DFT results

monoclinic CoAuAs2S2 (P21, monoclinic) ((010) biaxial strain, ε = +3%) was studied in optB88-vdW, where its calculated bandgap energy equals 0.00 eV.

Within WC, orthorhombic Ge4SSe2Te (Pmm2, orthorhombic) is found to have a mean atomic volume of 23.3 A^3/atom.

monoclinic MgGeSn2N4 (C2, monoclinic) was studied in DFT (PBE), where its harmonic mean of the directional hole effective masses equals 0.836 m_0.

trigonal TaSi4C3Ge2 (P3m1, trigonal) (at a pressure of 0.5 GPa) was studied in DFT-LDA, where its density of states within about 0.2 eV of the Fermi energy equals 0.298 states/eV per atom.

triclinic In2YAlN4 (P1, triclinic) was studied in DFT-LDA, where its energy relative to the ordered I-4 structure equals -4.476 meV/atom.

A nanosheet of TaMoSe4 (uniaxial ΔL/L0 = -2% along the in-plane direction orthogonal to a shortest lattice vector) was studied in DFT (PBEsol), where its density of states within about 0.2 eV of the Fermi energy equals 0.654 states/eV per atom, its total energy per atom referenced to zero strain equals 4.494 meV/atom and its σ2D (uniaxial, tensile positive) equals -2.021 N/m.

rhombohedral ScGe3B3 (R3m, rhombohedral) was studied in DFT (PBEsol), where its density equals 4.250 g cm⁻³, its ⟨dNN⟩ equals 1.959 Å, its lattice parameter a equals 8.064 Å, its unit-cell parameter c equals 6.146 Å and its average nearest-neighbor distance at the 3-coordinate Ge site equals 2.172 Å.

A nanosheet of SnS2 (at the lattice parameters of PtS2) was studied in HSE06@PBE, where its calculated bandgap energy equals 2.28 eV.

hexagonal MoNbN2 (P-6m2, hexagonal) was studied in DFT-LDA, where its density of states within about 0.2 eV of the Fermi energy equals 0.462 states/eV per atom and its average Fermi velocity equals 3.819 10⁵ m/s.

Within WC, rhombohedral CuNbO3 (R-3c, rhombohedral) is found to have an enthalpy of formation of -2.07 eV/atom.

Within r2SCAN meta-GGA, a nanosheet of AlBN2 is found to have a softest optical mode frequency at q = 0 (negative if unstable) of 195.8 cm^-1.

monoclinic TiTa7 (P2/m, monoclinic) was studied in SevenNet-0 (machine-learned potential), where its Voigt–Reuss–Hill shear modulus equals 10.14 GPa, its Young's modulus (Voigt–Reuss–Hill average) equals 29.85 GPa, its ν_VRH equals 0.473, its aggregate compressional wave velocity VP equals 3.603 km s⁻¹, its speed of sound (shear waves, polycrystal) equals 0.821 km s⁻¹ and its Debye temperature from elastic wave velocities equals 106.3 K.

Within PET-OMAD-S (machine-learned potential), tetragonal ordered Al0.5Ga0.5Bi (P4/mmm, tetragonal) is found to have a second-order elastic constant C44 of 13.62 GPa, a ν_VRH of 0.400, an aggregate compressional wave velocity VP of 2.707 km s⁻¹, a speed of sound (shear waves, polycrystal) of 1.103 km s⁻¹ and a Debye temperature from elastic wave velocities of 127.4 K.

Within PET-OMat-S (machine-learned potential), willemite-II Si3N4 is found to have a mean atomic volume of 9.8 A^3/atom. As measured, Si3N4 (P63/m) has a volume of 10.39 Å³/atom (150 K, diffraction).

delta2-MoN (uniaxial strain ∥ [0001]: -4.5%) was studied in DFT (PBEsol), where its density of states within about 0.2 eV of the Fermi energy equals 0.457 states/eV per atom, its average Fermi velocity equals 6.846 10⁵ m/s, its total energy per atom referenced to zero strain equals 44.77 meV/atom and its uniaxial stress (+ tensile, − compressive) equals -32.47 GPa.

hcp Cu ((0001) biaxial strain, ε = -1.6%) was studied in DFT (PBEsol), where its strain component in the direction normal to (0001) equals 1.149 %.

inverse perovskite Ba3PbO (Pm-3m, cubic) was studied in DFT (PBEsol), where its enthalpy of formation equals -1.42 eV/atom.

Within DFT-LDA, trigonal CrBr2 (P-3m1, trigonal) is found to have a magnetic moment of 1.33 μB per atom.

MgZnO2 (P4/mmm) was studied in HSE06@PBE, where its calculated smallest valence-to-conduction band gap at the same k-point equals 4.557 eV. Measurements on MgZnO2 (alloy, P63mc) find a band gap of 4.5 eV (film).

rhombohedral ordered HgS0.5Se0.5 (R3m, rhombohedral) (at the lattice parameters of Cd2SSe) was studied in CHGNet 0.3.0+D3(BJ) (machine-learned potential), where its second-order elastic constant C11 equals 68.16 GPa, its second-order elastic constant C12 equals 57.09 GPa, its second-order elastic constant C13 equals 53.71 GPa, its second-order elastic constant C33 equals 67.04 GPa and its second-order elastic constant C44 equals -17.88 GPa.

Within DFT (PBEsol), SnSi3 (P3m1) (at 1.5 GPa) is found to have a mean atomic volume of 22.6 A^3/atom.

monoclinic In2AlGaO6 (Cm, monoclinic) (-4.5% (100) biaxial strain, out-of-plane dimension fixed) was studied in SevenNet-0 (machine-learned potential), where its total energy per atom referenced to zero strain equals 57.63 meV/atom and its mean biaxial stress (tension positive) equals -17.64 GPa.

Within DFT-LDA, rhombohedral PtNi3Si4 (R3, rhombohedral) is found to have a lattice parameter a of 6.470 Å, a unit-cell parameter c of 7.832 Å, a density of 8.484 g cm⁻³, a ⟨dNN⟩ of 2.345 Å, a shortest Ni–neighbor distance in the first coordination shell of 2.323 Å and a longest Ni bond length in the first coordination shell of 2.890 Å.

Within WC, KScMg2F8 (Cm) is found to have an enthalpy of formation of -3.54 eV/atom.

Within optB86b-vdW, rhombohedral HfZr2Nb2N5 (R3m, rhombohedral) (+1.6% (0001) biaxial strain, out-of-plane dimension fixed) is found to have a density of states within about 0.2 eV of the Fermi energy of 0.369 states/eV per atom.

orthorhombic In5PdSn2 (Pmm2, orthorhombic) was studied in SevenNet-l3i5 (machine-learned potential) (remark: doubtful: it relaxed to a cell whose proportions differ from the given one's by over 8%), where its mean atomic volume equals 25.5 A^3/atom.

A nanosheet of NbSSe (ε_biax = -1.5% in plane) was studied in AM05, where its density of states within about 0.2 eV of the Fermi energy equals 0.893 states/eV per atom, its total energy per atom referenced to zero strain equals 6.280 meV/atom and its average in-plane stress (tensile positive) equals -2.196 N/m.

orthorhombic BaPbCu2O4 (Amm2, orthorhombic) was studied in DFT (PBEsol), where its density of states within about 0.2 eV of the Fermi energy equals 0.188 states/eV per atom.

Within rev-vdW-DF2, tetragonal Cu2CdPbS4 (P4mm, tetragonal) is found to have a mean atomic volume of 21.4 A^3/atom.

rock-salt HfC (Fm-3m) was studied in DFT (PBEsol), where its mean atomic volume equals 12.2 A^3/atom.

tetragonal LiAgClBr (P4/mmm, tetragonal) (+2.4% (100) biaxial strain, out-of-plane dimension fixed) was studied in PBE+D3 (remark: without LO-TO splitting), where its highest-frequency Γ mode without LO–TO splitting equals 140 cm^-1.

calcite-type AlBO3 was studied in r2SCAN meta-GGA, where its harmonic mean of the directional hole effective masses equals 1.287 m_0.